First-principles data

[DFT-r2SCAN] trigonal RbMgAsCl6 (space group P312, trigonal): wavenumber of the lowest-lying optical phonon at the Brillouin zone centre (negative if imaginary) = 53.59 cm⁻¹, mean high-frequency relative permittivity = 2.940, isotropically averaged refractive index n(λ → ∞) = 1.715, signed birefringence (nε − nω) = -0.158
[GFN1-xTB (tight binding)] tetragonal Ag2CdI4 (space group I-42m, tetragonal), (100) biaxial strain, ε = +2.4%: wavenumber of the lowest-lying optical phonon at the Brillouin zone centre (negative if imaginary) = 35.63 cm⁻¹
[DFT-r2SCAN] tetragonal Mg3BN3 (space group P4/mmm, tetragonal), at 5 gigapascals: C33 = 320.6 GPa, C44 = 20.06 GPa, Poisson's ratio (Hill) = 0.327
[HISS] hexagonal NaIBr2 (space group P63/mmc, hexagonal): conduction-band effective mass = 0.43 m0
[TM] tetragonal InAs (space group I4/m, tetragonal) (remark: doubtful): D(E) averaged from about 0.2 eV below to about 0.2 eV above EF = 0.466 states/eV per atom
[PET-MAD-S 1.6 (machine-learned potential)] Li2AlBSe4 (space group I-4): C44 = 35.97 GPa, Poisson's ratio (Hill) = 0.270, longitudinal wave speed cL in a polycrystal = 4.614 km s⁻¹, isotropic aggregate VS = 2.588 km s⁻¹, Debye temperature from elastic constants = 312.7 K
[PET-OMAD-S (machine-learned potential)] rhombohedral B4PNSb2 (space group R3m, rhombohedral) (remark: without LO-TO splitting): highest optical phonon frequency at Γ = 963 cm⁻¹
[DFT-r2SCAN] tetragonal B2AsP (space group P-4m2, tetragonal), 3/3 superlattice: density = 4.184 g/cm3, ⟨dNN⟩ = 2.011 Å, lattice parameter along the a axis = 3.295 Å, length of lattice vector c = 13.99 Å, average nearest-neighbor distance around P (CN = 4) = 1.990 Å, average nearest-neighbor distance around As (CN = 4) = 2.047 Å
[DFT-PBEsol] cubic ZrAuAl (space group F-43m, cubic), (001) in-plane biaxial strain of +2%, no out-of-plane cell relaxation: total energy per atom referenced to zero strain = 13.83 meV per atom, mean in-plane stress (negative in compression) = 5.229 GPa
[M06-SX] monoclinic Ge4SSe2Te (space group P2/m, monoclinic): calculated E_gap = 0.19 eV
[DFT-HSE06] rhombohedral VS2 (space group R-3m, rhombohedral) (remark: not the ground state; doubtful): calculated E_gap = 0.00 eV
[DFT-r2SCAN] Li2MgSnSe3S (space group P1): harmonic average of the effective mass of holes over crystal directions = 0.641 m0
[DFT-r2SCAN] tetragonal InGa2Al2N5 (space group I-4m2, tetragonal): V/N = 11.7 Å³/atom
[DFT-r2SCAN] rhombohedral HfCoNiSi3 (space group R3m, rhombohedral): lattice parameter along the a axis = 3.864 Å, length of lattice vector c = 20.09 Å, density = 7.296 g/cm3, ⟨dNN⟩ = 2.345 Å, minimum first-shell coordination distance d_min of Co = 2.333 Å, longest Co–neighbour distance in the first coordination sphere = 2.554 Å
[HSE06+D3(BJ)] tetragonal ZrTe (space group P4/nmm, tetragonal): calculated E_gap = 0.00 eV
[HSEsol] monoclinic Be2ZnCdTe4 (space group Pc, monoclinic): calculated minimum direct energy gap = 2.665 eV, harmonic average of the effective mass of holes over crystal directions = 0.328 m0
[WC] Sn2GeSi9 (space group P3m1): D(E) averaged from about 0.4 eV below to about 0.4 eV above EF = 0.129 states/eV per atom
[DFT-r2SCAN] triclinic Y3CuS6 (space group P-1, triclinic) (remark: doubtful: the gap is so narrow that the bands may be inverted): conduction-band effective mass = 1.17 m0
[PET-OMAD-S (machine-learned potential)] tetragonal PtAu3 (space group P4/mmm, tetragonal): Hill-averaged shear modulus GH = 26.58 GPa, polycrystalline Young's modulus (Hill) = 76.11 GPa, C11 = 236.1 GPa, C12 = 149.4 GPa, C13 = 174.6 GPa, C33 = 201.3 GPa
[DFT-PBEsol] Zn3In2Se6 (space group R3): formation energy per atom = -0.58 eV per atom
[r2SCAN-L] trigonal ordered Sn0.5Ge1.5C (space group P3m1, trigonal): V/N = 17.2 Å³/atom
[vdW-DF2] trigonal Ca2In2S5 (space group P-3m1, trigonal), (0001) biaxial strain, ε = -0.8% (remark: without LO-TO splitting): highest optical phonon frequency at Γ = 373 cm⁻¹
[DFT-PBEsol] ZnHfF6 (space group Fm-3m) (remark: doubtful): harmonic average of the effective mass of holes over crystal directions = 1.176 m0
[DFT-r2SCAN] LiH (space group R3m): V/N = 8.2 Å³/atom; vs measured: LiH (Fm-3m): volume 8.45 Å³/atom (diffraction)